Ca10(PO4)6Se (P-3): calculated and measured properties

Volume. Calculations give 13.01 Å³/atom with r2SCAN. Experiment gives 13.04 Å³/atom (diffraction).